DFT results

Ba$_4$SnF$_{10}$ (#87) by r2SCAN -> volume 19 Å³/atom
Lu$_2$Cr$_2$CSi$_2$ (#69) by HSE06 -> volume 15 Å³/atom
ordered CdAs$_{0.75}$P$_{1.25}$ (#1) by PBEsol -> volume 24 Å³/atom
Mg$_3$Ge$_2$ (#96) by PBEsol -> volume 20 Å³/atom
BaSe$_3$ (#63) by PBEsol -> volume 32 Å³/atom; vs measured: BaSe3 (P-421m): volume 28.15 Å³/atom (diffraction)
BaVNiP2 (I-4m2) by r2SCAN -> volume 19 Å³/atom
Ti2SnN (P63/mmc) by r2SCAN -> volume 14 Å³/atom
Zr$_6$FeGa$_2$ (#189) by PBEsol -> volume 19 Å³/atom
Ni$_2$Pd$_4$AgBi (#123) by r2SCAN -> volume 15 Å³/atom
perovskite BiRhO$_3$ by r2SCAN -> volume 12 Å³/atom
HgZn$_2$S$_2$Se (#160) by r2SCAN+D3(BJ) -> volume 22 Å³/atom
Zr4ZnIn (C2/m) by PBEsol -> volume 21 Å³/atom
Mg$_4$Cu$_3$Ge (#12) by PBEsol -> volume 16 Å³/atom
B1 NpTe by MACE-MPA-0 (machine-learned potential) -> volume 30 Å³/atom
Sc$_4$GeO$_8$ (#12) by r2SCAN -> volume 12 Å³/atom
Na$_4$MoN$_2$S$_2$ (#2) by HSE06 -> volume 21 Å³/atom
ScMnPb (P-62m) by PBEsol -> volume 20 Å³/atom
NbW$_3$S$_7$Se (#8) by rev-vdW-DF2 -> volume 18 Å³/atom
Ru$_3$Co$_3$CuNi (#25) by r2SCAN (remark: doubtful) -> volume 12 Å³/atom
La$_2$OsRhSi$_4$ (#6) by r2SCAN -> volume 19 Å³/atom
Hf4Ti2PdSb (Pm) by PBEsol -> volume 19 Å³/atom
CuInSnTe$_3$Se (#1) by PBEsol -> volume 30 Å³/atom
Sr$_2$TeBr$_2$ (#164) by PBEsol (remark: doubtful: it relaxed to a cell whose proportions differ from the given one's by over 8%) -> volume 35 Å³/atom
ZnCdSn$_2$O$_6$ (#146) by PBEsol -> volume 12 Å³/atom
Co (#225) by r2SCAN -> volume 11 Å³/atom; vs measured: volume 11.13 Å³/atom (diffraction)
PbGe$_8$C (#8) by PET-MAD-S 1.6 (machine-learned potential) -> volume 22 Å³/atom
CdSnAs$_2$ (#115) by rev-vdW-DF2 -> volume 29 Å³/atom
BaCuTeO$_6$ (#149) by r2SCAN -> volume 15 Å³/atom
Sc$_6$Hf$_3$TiN$_8$ (#8) by PBEsol -> volume 12 Å³/atom
ordered Al$_{0.375}$In$_{0.625}$P (#12) by r2SCAN -> volume 19 Å³/atom
Hg$_2$As$_3$Br (#15) by r2SCAN -> volume 26 Å³/atom
SrGaBi (#62) by PBEsol -> volume 31 Å³/atom